Computed values

| formula | space group | system | functional | remark | result | observed |
|---|---|---|---|---|---|---|
| Ge3C | P-4m2 | -1.2% (110) biaxial strain | GFN1-xTB (tight binding) | - | density of states within about 0.2 eV of the Fermi level 0.011 states/eV per atom; energy relative to the unstrained cell 2.541 meV/atom; mean in-plane stress, positive in tension -1.955 GPa | - |
| InGaS2 | P63mc | on the lattice of InGaSe2 | PBE0@PBE | - | calculated smallest direct gap 1.869 eV | - |
| Fe2Nb2O7 | Ima2 | - | PBE+U | - | net magnetic moment 0.0 μB/atom | - |
| CdMg2Sb2 | P-3m1 | - | WC | - | density of states within about 0.2 eV of the Fermi level 0.183 states/eV per atom | - |
| PbSi2 | Cm | at the lattice parameters of SnSi2 | SCAN | - | density of states within about 0.4 eV of the Fermi level 0.152 states/eV per atom | - |
| SbBiSeTe2 | - | sheet | PBE | doubtful | ionization energy 5.2 eV | - |
| Al2O3 | R3m | -0.75% (0001) biaxial strain | r2SCAN | - | lowest optical phonon at the zone centre (negative if imaginary) 234.0 cm⁻¹ | - |
| TiSSe | R3m | - | LDA | - | mean Fermi velocity 2.041 10⁵ m/s | - |
| FePt2Ni3 | P4/mmm | +1% (001) biaxial strain | PET-OMat-S (machine-learned potential) | - | energy relative to the unstrained cell 1.391 meV/atom; mean in-plane stress, positive in tension 1.628 GPa | - |
| Li6TeO6 | R-3 | - | PET-OMAD-S (machine-learned potential) | - | volume 10 Å³/atom | volume 9.69 Å³/atom (diffraction) |
| ZrTaTi2Si4 | Pmmm | -3.6% (100) biaxial strain | WC | - | density of states within about 0.2 eV of the Fermi level 0.575 states/eV per atom | - |
| ordered Sc0.5In0.5N | R-3m | - | PBE | - | calculated band gap 1.9 eV | - |
| CaSnZr2Se6 | P4/mmm | - | PBE | doubtful: the gap is so narrow that the bands may be crossed or inverted | calculated band gap 0.1 eV | - |
| Ru2Rh | Cmcm | uniaxial strain ∥ [100]: -2.4% | PET-OMat-S (machine-learned potential) | - | volume 14 Å³/atom | - |
| Mo2Se3Te | P3m1 | +2.4% biaxial strain in the (0001) plane | PBE+D3(BJ) | - | lattice constant a 3.411 Å; lattice constant c 12.83 Å; density 7.143 g/cm³; mean distance to the nearest neighbour 2.579 Å; shortest distance from Te to its first shell of neighbours 2.713 Å; longest distance from Te to its first shell of neighbours 2.713 Å | - |
| FePtNi6 | Fm-3m | +2% biaxial strain in the (111) plane, other dimensions held | PBE | - | mean distance to the nearest neighbour 2.566 Å; shortest distance from Pt to its first shell of neighbours 2.566 Å; longest distance from Pt to its first shell of neighbours 2.600 Å | - |
| LiTl2Bi3Se6 | C2/m | - | PET-OMat-S (machine-learned potential) | - | formation energy -0.5 eV/atom | - |
| CoMn2O4 | Fd-3m | - | PBEsol | not the ground state; doubtful | net magnetic moment 1.0 μB/atom | CoMn2O4 (spinel): saturation moment per atom 0.014 μB (4 K) |
| wurtzite Si0.5Ge0.5 | P63mc | - | r2SCAN | - | calculated smallest direct gap 0.766 eV | - |
| AlP | - | sheet | PW91 | - | electron affinity 3.1 eV | - |
| GaInSb2 | P3m1 | +1% biaxial strain in the (0001) plane | PET-OMat-S (machine-learned potential) | - | energy relative to the unstrained cell 1.919 meV/atom; mean in-plane stress, positive in tension 0.876 GPa | - |
| CsRbFe4As4 | Cmmm | - | PBE | - | lattice constant a 5.310 Å; lattice constant b 15.27 Å; lattice constant c 5.310 Å; density 5.720 g/cm³; mean distance to the nearest neighbour 2.592 Å | - |
| Ga3P2N | Cc | uniaxial strain ∥ [010]: -1.6% | PBE | - | lattice constant a 6.373 Å; lattice constant b 10.84 Å; lattice constant c 6.327 Å; density 4.589 g/cm³; mean distance to the nearest neighbour 2.117 Å; shortest distance from P to its first shell of neighbours 2.339 Å | - |
| L12 LaSn3 | Pm-3m | +2.25% uniaxial strain along [001] | LDA | - | volume 26 Å³/atom | unstrained LaSn3 (Pm-3m): volume 27.34 Å³/atom (diffraction) |